DFT results

TlCr2V3S8 (space group Cm) was studied in r2SCAN, where its average volume per atom equals 18.4 Å³/atom. GaGeNa3O5 (space group P2_12_12_1) was studied in r²SCANh, where its average volume per atom equals 13.4 Å³/atom. Within r²SCAN+rVV10, CsCuNpTe3 (space group Cmcm) is found to have an average volume per atom of 34.5 Å³/atom. Al3Co3Cr2O12 (space group R3) was studied in r²SCAN+U, where its average volume per atom equals 8.8 Å³/atom. Within r2SCAN, AuGaO4Zn2 (space group P-3m1) is found to have an average volume per atom of 12.0 Å³/atom. MgNiO2 (space group C2/m) was studied in r2SCAN, where its average volume per atom equals 9.1 Å³/atom. Within PBE, Cs4F2Fe4O7 (space group P-3) is found to have an average volume per atom of 21.9 Å³/atom. Within r²SCAN+rVV10, RbTiCl3 (space group Cm) is found to have an average volume per atom of 25.5 Å³/atom. Cl3HgTl (space group Pm-3m) was studied in r²SCAN+rVV10, where its average volume per atom equals 28.3 Å³/atom. Experiment gives BaFe4O7 (P63/m) a volume of 13.27 Å³/atom (diffraction). Within r²SCAN+U, BaFe4O7 (space group P1) is found to have an average volume per atom of 13.2 Å³/atom. Within r2SCAN, BaMg3Pt2 (space group P6/mmm) is found to have an average volume per atom of 22.6 Å³/atom. Within r²SCAN+rVV10, Hf2I6Ti (space group R-3m) is found to have an average volume per atom of 30.4 Å³/atom. Within PBE, IrMoOs2 (space group Cmcm) is found to have an average volume per atom of 14.6 Å³/atom. When Cr3GeN (P-421m) is measured, the volume is 11.59 Å³/atom (diffraction). Within PBE, Cr3GeN (space group P-42_1m) is found to have an average volume per atom of 11.3 Å³/atom. ordered Sr0.5Ca0.5MgSi (space group P2_1/m) was studied in r2SCAN, where its average volume per atom equals 24.0 Å³/atom. Ca2FeMnO5 (space group Pnma) was studied in r²SCAN+U+rVV10, where its average volume per atom equals 12.2 Å³/atom. O15Pb2W5 (space group P4/mbm) was studied in r2SCAN, where its average volume per atom equals 13.2 Å³/atom. Within r²SCAN+D4, I3Lu2S3Sb (space group P2_1/m) is found to have an average volume per atom of 33.4 Å³/atom. Fe11NaO16 (space group P2/m) was studied in r²SCAN+U, where its average volume per atom equals 10.7 Å³/atom. Al5CoV (space group P4/mmm) was studied in r2SCAN, where its average volume per atom equals 14.8 Å³/atom. B2Ba5O6Te2 (space group P-6m2) was studied in PBE, where its average volume per atom equals 27.7 Å³/atom. Within r²SCAN+rVV10, RbSTl (space group F-43m) is found to have an average volume per atom of 35.0 Å³/atom. Within r2SCAN, B4CeRu4 (space group P4_2/nmc) is found to have an average volume per atom of 11.7 Å³/atom. F2ORu (space group C2/c) was studied in r2SCAN, where its average volume per atom equals 12.4 Å³/atom. Within r²SCAN+U+rVV10, Rb2NbVBr6 (space group P-3m1) is found to have an average volume per atom of 29.9 Å³/atom. K2LiAl3F12 (space group R-3m) was studied in r2SCAN, where its average volume per atom equals 13.0 Å³/atom. Within r2SCAN, ZnFe3O6 (space group R3) is found to have an average volume per atom of 9.9 Å³/atom. Within r²SCAN+rVV10, BaKS6Ta2 (space group P-6m2) is found to have an average volume per atom of 23.6 Å³/atom. Within r2SCAN, GdNb5Os4 (space group P4/m) is found to have an average volume per atom of 17.1 Å³/atom. ordered KSn0.5Si0.5Te2 (space group I-42m) was studied in r²SCAN+rVV10, where its average volume per atom equals 33.9 Å³/atom. Within r2SCAN, LaO6Ta2 (space group C2/c) is found to have an average volume per atom of 13.7 Å³/atom. When CsCdBr3 (P63mc) is measured, the volume is 34.87 Å³/atom (293 K, diffraction). CsCdBr3 (space group P63/mmc) was studied in PBE, where its average volume per atom equals 37.4 Å³/atom.